Computed values

## SrAl4 (I4/mmm, #139)
RPBE results
DOS near E_F (about ±0.2 eV): 0.249 states/eV per atom

## NbW2Mo2 (Fmm2, #42), +1.5% biaxial strain in the (001) plane
GGA-PBE results
DOS near E_F (about ±0.2 eV): 0.497 states/eV per atom
ΔE vs. the undeformed cell: 9.118 meV per atom
average in-plane normal stress (+ tensile, − compressive): 5.843 GPa

## GaB2N2As (P3m1), at 5 GPa
DFT-LDA results
DOS near E_F (about ±0.2 eV): 0.042 states/eV per atom

## MnNbAs2 (P-3m1, #164), on the lattice of MnNbSb2
GGA-PBEsol results
DOS near E_F (about ±0.2 eV): 0.431 states/eV per atom
mean Fermi velocity ⟨v_F⟩: 3.204 10⁵ m/s
spin polarisation in the vicinity of the Fermi level: -7.42 %
largest single-site spin moment (m_max): 4.037 Bohr magnetons

## Ga3AsSb2 (P3m1, #156)
r2SCAN+D3(BJ) results
DOS near E_F (about ±0.2 eV): 0.015 states/eV per atom

## CrMoN2 (P4/mmm, #123), on the lattice of CrNbN2
GGA-PBEsol results
DOS near E_F (about ±0.2 eV): 0.774 states/eV per atom
mean Fermi velocity ⟨v_F⟩: 3.618 10⁵ m/s
spin polarisation in the vicinity of the Fermi level: 6.06 %
largest single-site spin moment (m_max): 2.412 Bohr magnetons

## ScTaFe3Pt3 (P-4m2, #115), +2% biaxial strain in the (001) plane, other dimensions held
AM05 results
DOS near E_F (about ±0.2 eV): 0.672 states/eV per atom
spin polarisation in the vicinity of the Fermi level: -88.54 %
largest single-site spin moment (m_max): 2.249 Bohr magnetons

## Ge2Ga2Te5 (P-3m1, #164), +1.6% biaxial strain in the (0001) plane
DFT-LDA results
remark: doubtful
DOS near E_F (about ±0.2 eV): 0.402 states/eV per atom

## ZrRuGe2Si2 (C2)
RPBE results
remark: doubtful
DOS near E_F (about ±0.2 eV): 0.226 states/eV per atom

## B2 TiCo (Pm-3m)
r2SCAN meta-GGA results
DOS near E_F (about ±0.2 eV): 0.603 states/eV per atom
mean Fermi velocity ⟨v_F⟩: 4.181 10⁵ m/s
spin polarisation in the vicinity of the Fermi level: 64.85 %
Voigt–Reuss–Hill shear modulus: 87.54 GPa
modulus of elasticity (Hill average): 222.2 GPa
second-order elastic constant C11: 273.0 GPa
experiment: shear modulus 54 GPa, Young's modulus 143 GPa, C11 203 GPa (rectangular parallelepiped resonance)

## MoGeSi (P4/mmm, #123)
GGA-PBE results
DOS near E_F (about ±0.2 eV): 0.140 states/eV per atom

## In3Bi (Fm-3m, #225), on the lattice of Li3Bi
GGA-PBEsol results
remark: doubtful
DOS near E_F (about ±0.2 eV): 0.509 states/eV per atom
mean Fermi velocity ⟨v_F⟩: 11.07 10⁵ m/s

## Ni4NbZrSi4 (Cmmm, #65)
WC results
DOS near E_F (about ±0.2 eV): 0.598 states/eV per atom

## B2NP (R-3m)
r2SCAN meta-GGA results
DOS near E_F (about ±0.2 eV): 0.230 states/eV per atom
mean Fermi velocity ⟨v_F⟩: 10.78 10⁵ m/s

## rock salt yttrium monoselenide (Fm-3m, #225), +2.4% biaxial strain in the (001) plane
WC results
DOS near E_F (about ±0.2 eV): 0.539 states/eV per atom
mean Fermi velocity ⟨v_F⟩: 7.734 10⁵ m/s

## TaNbAsP (Pmm2, #25), -1.5% biaxial strain in the (001) plane
r2SCAN meta-GGA results
remark: doubtful
DOS near E_F (about ±0.2 eV): 0.113 states/eV per atom

## NbSbBr (P3m1, #156), +1% biaxial strain in the (0001) plane, other dimensions held
vdW-DF-cx results
DOS near E_F (about ±0.2 eV): 0.800 states/eV per atom
mean Fermi velocity ⟨v_F⟩: 3.189 10⁵ m/s
ΔE vs. the undeformed cell: 2.612 meV per atom
average in-plane normal stress (+ tensile, − compressive): 1.477 GPa

## CoCuSn2 (P-6m2, #187), -3% uniaxial strain along [11-20], other dimensions held
DFT-LDA results
DOS near E_F (about ±0.2 eV): 0.690 states/eV per atom
ΔE vs. the undeformed cell: 8.174 meV per atom
tension-positive uniaxial stress: -5.268 GPa

## TiMn5Sn2 (Amm2, #38), +3% biaxial strain in the (100) plane
RPBE results
remark: doubtful
DOS near E_F (about ±0.2 eV): 0.929 states/eV per atom
spin polarisation in the vicinity of the Fermi level: -4.06 %
largest single-site spin moment (m_max): 2.700 Bohr magnetons

## TiNbCu4 (Amm2), +1% biaxial strain in the (001) plane
GGA-PBEsol results
DOS near E_F (about ±0.2 eV): 0.640 states/eV per atom
ΔE vs. the undeformed cell: 1.466 meV per atom
average in-plane normal stress (+ tensile, − compressive): 1.904 GPa

## Nb3Au (Pm-3n, #223), +4.5% uniaxial strain along [110]
DFT-LDA results
DOS near E_F (about ±0.2 eV): 1.380 states/eV per atom

## Ba2BiTaO6 (P4/mmm, #123)
GGA-PBE results
DOS near E_F (about ±0.2 eV): 0.093 states/eV per atom

## AuInO2 (P63/mmc), -2.4% uniaxial strain along [11-20]
GGA-PBEsol results
remark: doubtful
DOS near E_F (about ±0.2 eV): 0.070 states/eV per atom

## Ge2InSbTe5 (R3m, #160), on the lattice of Ge2BiSbTe5
rev-vdW-DF2 results
remark: doubtful
DOS near E_F (about ±0.2 eV): 0.287 states/eV per atom